DFT results

Within PBE, HfTiO4(001) surface in P2/c (7.7 Å film) is found to have a specific surface energy of 1.05 J/m^2.
Within MACE-MPA-0 (machine-learned potential), tetragonal CsAuI3 perovskite in I4/mmm is found to have a cell volume per atom of 45.7 A^3/atom. When it is measured, the volume is 41.49 Å³/atom (297 K, diffraction).
Within PBEsol, Hf4Zr6AlVN12 in C2 (remark: doubtful) is found to have a magnetization M of 0.05 μ_B/atom.
Ge7Si5 in Cm was studied in SCAN (remark: doubtful: it includes the strain energy of another functional's geometry), where its formation energy equals 0.03 eV per atom.
A sheet of 3R-NbS2 in R3m (2 layers) was studied in rVV10, where its cleaving energy equals 0.49 J/m^2.
The (11-20) surface of InAl2BP4 in P3m1 (9.4 Å film) was studied in r²SCAN, where its mean distance to the closest neighbouring atom equals 2.213 Å, its distance between the top and bottom atomic planes of the slab equals 8.749 Å and its smallest interatomic separation equals 1.885 Å.
The (11-20) surface of InBP2 in P3m1 (3.7 Å film) was studied in WC, where its ionization potential (IP) equals 5.33 eV.
Within RPBE, Al4SiO8 in C2/m is found to have a hole effective mass (harmonic mean over directions) of 4.499 m0.
Within PBE+D3(BJ), CdZn3SeS2Te in Pmm2 is found to have a calculated band-gap energy of 0.87 eV.
Within PBE, a neutral Si vacancy defect (v(Si)) in NaAlSi in Cmme (under -1% of biaxial strain in the (110) plane, 24-atom cell, from the pure elements) is found to have an energy of formation of 1.12 eV.
CoPtCu in P3m1 was studied in AM05 (remark: doubtful: it includes the strain energy of another functional's geometry), where its formation energy equals 0.05 eV per atom.
Bi2Sb2SeSTe4 in Cm was studied in r2SCAN+rVV10, where its hole effective mass (harmonic mean over directions) equals 0.417 m0.
β-Sn3N4 was studied in revPBE, where its calculated energy of the lowest unoccupied state relative to the highest occupied state equals 0.197 eV.
Within PBEsol, PtNiSi2(100) surface in Pmn21 (5.2 Å film) is found to have a workfunction of 4.77 eV.
Within PBEsol, HfTiGeSi3 in C2 is found to have a lattice parameter a of 4.933 Å, a b lattice parameter of 8.436 Å, a lattice parameter c of 5.029 Å, a calculated density of 6.978 g/cm³, a mean distance to the closest neighbouring atom of 2.599 Å and a β (conventional cell) of 119.4 deg.
Within RPBE, an ultrathin sheet of HfTe2 in P-3m1 (5 layers) is found to have a calculated band-gap energy of 0.00 eV.
Within SevenNet-0 (machine-learned potential), Cl on the O site (Cl(O)) (site 1 of 2) in BaZrO3 in I4/mcm (1 in 18) is found to have a substitution energy E_sub of 2.96 eV.
Within PBEsol+D3, Se substituting for S in Ga2CS in R3m (1 in 7) is found to have a calculated max. energy gap near EF of 0.822 eV and a calculated energy of the lowest unoccupied state relative to the highest occupied state of 0.822 eV.
Ga2CO in P3m1 was studied in PBE, where its lowest zone-center optical phonon frequency (negative if imaginary) equals 113.3 cm⁻¹.
Within PBEsol, W2GeSi3(010) surface in Amm2 (9.1 Å film) is found to have a workfunction of 4.46 eV.
Within PBEsol, KAgGeO3 in C2/c is found to have a hole effective mass (harmonic mean over directions) of 1.026 m0 and a maximum phonon frequency at Γ (simulation cell) of 757.7 cm⁻¹.
CaBaHfZrO6 in Pm was studied in SevenNet-0 (machine-learned potential), where its formation energy equals -3.29 eV per atom.
HfPt2Se3Te3 in P3m1 was studied in optB88-vdW (remark: doubtful: the average over energy may be far from the value at the Fermi level itself, and can even change the other way), where its density of states within about 0.4 eV of the Fermi energy equals 0.248 states/eV per atom.
Within r²SCAN, a neutral native In interstitial (In(i)) in InAlN2 in Cm (36-atom cell) (remark: doubtful: the moment doesn't fit the electron count, so bands are partly filled on this k-mesh) is found to have a net spin magnetic moment per cell of 0.702 μB and a maximum atom-resolved spin moment of 0.057 μB.